DFT results

tetragonal RhGa3 (No. 136) by BLYP => energy of formation -0.36 eV per atom [observed: formation enthalpy = -179.6 kJ/mol (powder, high-temperature direct synthesis calorimetry)]